{"compound": "triclinic C24H56BiI9N4", "space_group": "P-1, triclinic", "method": "PBEsol", "calculated smallest direct gap [eV]": 2.104, "measured": "optical gap = 1.58 eV (absorption onset)"}
{"compound": "triclinic YBaLiICl5", "space_group": "P1, triclinic", "system": "with the lattice vectors of LiBaBiICl5", "method": "HSE06", "calculated smallest direct gap [eV]": 5.374}
{"compound": "orthorhombic ZnAgCsSe2", "space_group": "Cmme, orthorhombic", "method": "HSE06", "calculated smallest direct gap [eV]": 2.827, "hole mass (harmonic mean over directions) [m_e]": 0.861}
{"compound": "rhombohedral InAlS2", "space_group": "R-3m, rhombohedral", "system": "with the lattice vectors of ScInS2", "method": "r2SCAN", "remark": "doubtful: the gap is so narrow that the bands may be crossed or inverted", "calculated smallest direct gap [eV]": 1.769}
{"compound": "trigonal NiPdCs2H6", "space_group": "P-3m1, trigonal", "method": "HSE06", "calculated smallest direct gap [eV]": 0.951, "hole mass (harmonic mean over directions) [m_e]": 0.467, "shear modulus (Hill average) [GPa]": 9.62, "Young's modulus (Hill average) [GPa]": 25.37, "elastic constant C11 [GPa]": 31.52, "elastic constant C12 [GPa]": 13.37}
{"compound": "monoclinic Ru2GeSi", "space_group": "P21, monoclinic", "system": "+1.2% biaxial strain parallel to (010)", "method": "GW (G0W0@PBE)", "remark": "doubtful", "calculated smallest direct gap [eV]": 0.379, "measured": "unstrained RuSi0.5Ge0.5 (alloy, P213): band gap = 0.2 eV (electrical transport)"}
{"compound": "rhombohedral NbAu3Se3Te", "space_group": "R3m, rhombohedral", "method": "PBEsol", "calculated smallest direct gap [eV]": 1.042}
{"compound": "triclinic C8H9IN2O3", "space_group": "P-1, triclinic", "method": "HSE06+D3", "calculated smallest direct gap [eV]": 4.320}
{"compound": "wurtzite ZnTe", "space_group": "P63mc", "system": "-3% biaxial strain in the (11-20) plane", "method": "HSEsol", "calculated smallest direct gap [eV]": 2.034, "measured": "ZnTe (P63mc): band gap = 2.3 eV (nanostructure, micro-photoluminescence of single nanowires at room temperature)"}
{"compound": "Li2O", "space_group": "Pnma", "system": "-0.75% uniaxial strain along [001]", "method": "r²SCAN0", "calculated smallest direct gap [eV]": 8.999}
{"compound": "monoclinic Pb2Te3", "space_group": "C2/c, monoclinic", "method": "HSE06", "calculated smallest direct gap [eV]": 0.913, "hole mass (harmonic mean over directions) [m_e]": 0.190}
{"compound": "trigonal PtSn2S3Se3", "space_group": "P3m1, trigonal", "method": "HSE06+D3", "calculated smallest direct gap [eV]": 1.954}
{"compound": "monoclinic CdClI", "space_group": "P21/m, monoclinic", "method": "HSE06", "calculated smallest direct gap [eV]": 3.417}
{"compound": "Mg3Zn3S4Se2", "space_group": "P3m1", "system": "-2% uniaxial strain along [1-100]", "method": "HSE06", "calculated smallest direct gap [eV]": 2.997, "hole mass (harmonic mean over directions) [m_e]": 0.493, "energy relative to the unstrained cell [meV/atom]": 1.958, "uniaxial stress, positive in tension [GPa]": -1.345}
{"compound": "monoclinic Ag3POS3", "space_group": "Cm, monoclinic", "method": "HSE06", "calculated smallest direct gap [eV]": 2.640}
{"compound": "triclinic C15H30InN3O3S3", "space_group": "P-1, triclinic", "method": "r²SCAN+D4", "calculated smallest direct gap [eV]": 4.057}
{"compound": "hexagonal CuLu3GeS7", "space_group": "P63, hexagonal", "system": "at 5 gigapascals", "method": "HSE06", "calculated smallest direct gap [eV]": 2.824}
{"compound": "stannite-type ZnCu2GeS4", "system": "uniaxially strained by +1% along [001]", "method": "HSE06", "calculated smallest direct gap [eV]": 1.786, "median energy of the optical transitions [eV]": 6.880, "energy relative to the unstrained cell [meV/atom]": 0.385, "uniaxial stress, positive in tension [GPa]": 0.654, "measured": "unstrained ZnCu2GeS4 (stannite, I-42m): band gap = 2.25 eV (300 K, direct)"}
{"compound": "calcite-type AlBO3", "space_group": "R-3c", "method": "PBEsol", "calculated smallest direct gap [eV]": 5.883}
{"compound": "tetragonal Al2CdTe4", "space_group": "P-42m, tetragonal", "method": "HSE06", "calculated smallest direct gap [eV]": 2.282, "shear modulus (Hill average) [GPa]": 17.32, "Young's modulus (Hill average) [GPa]": 44.12, "elastic constant C11 [GPa]": 50.73, "elastic constant C12 [GPa]": 33.74, "elastic constant C13 [GPa]": 21.14}
{"compound": "LiLu2NbO6", "space_group": "P21/c", "system": "+1.6% biaxial strain in the (010) plane", "method": "HISS+SOC", "calculated smallest direct gap [eV]": 6.079}
{"compound": "Hf4SnS4Se6", "space_group": "P3m1", "system": "+2% uniaxial strain along [1-100]", "method": "r²SCAN+rVV10", "calculated smallest direct gap [eV]": 1.278}
{"compound": "trigonal Mo3Se4Te2", "space_group": "P3m1, trigonal", "method": "TM", "calculated smallest direct gap [eV]": 0.647}
{"compound": "trigonal GaCuOSe", "space_group": "P3m1, trigonal", "system": "at 2.5 gigapascals", "method": "HSE03", "calculated smallest direct gap [eV]": 0.706}
{"compound": "monoclinic C5H5Cl3Hf", "space_group": "P21/m, monoclinic", "system": "at 1.5 gigapascals", "method": "r²SCANh", "calculated smallest direct gap [eV]": 4.894}
{"compound": "orthorhombic TaLu2YO7", "space_group": "Cmcm, orthorhombic", "system": "+0.75% biaxial strain parallel to (001)", "method": "r2SCAN", "calculated smallest direct gap [eV]": 3.745}
{"compound": "α-rhombohedral B", "method": "HSE06", "calculated smallest direct gap [eV]": 2.430, "hole mass (harmonic mean over directions) [m_e]": 0.270, "measured": "B (amorphous): smallest direct gap = 1.38 eV (film, from spectral dependence of imaginary permittivity, optical constants); B (β-rhombohedral, R-3m): hole mass = 1.8 m_e"}
{"compound": "HfZrTiSe6", "space_group": "P312", "method": "r²SCAN+D3(BJ)", "calculated smallest direct gap [eV]": 0.873}
{"compound": "trigonal Zn2CdSeTe2", "space_group": "P3m1, trigonal", "system": "uniaxially strained by +0.75% along [11-20]", "method": "r2SCAN", "calculated smallest direct gap [eV]": 0.582}
{"compound": "monoclinic Hg2Cd2S3Se", "space_group": "Pm, monoclinic", "method": "TASK", "calculated smallest direct gap [eV]": 1.131}
{"compound": "tetragonal GaCd2NaO4", "space_group": "I-42m, tetragonal", "method": "optB88-vdW", "calculated smallest direct gap [eV]": 0.979}
{"compound": "Gd2S3-type Y2O3", "system": "at 7.5 gigapascals", "method": "HSE06", "calculated smallest direct gap [eV]": 4.236, "measured": "Y2O3 (Ia-3) at ambient pressure: band gap = 5.6 eV (approximate value)"}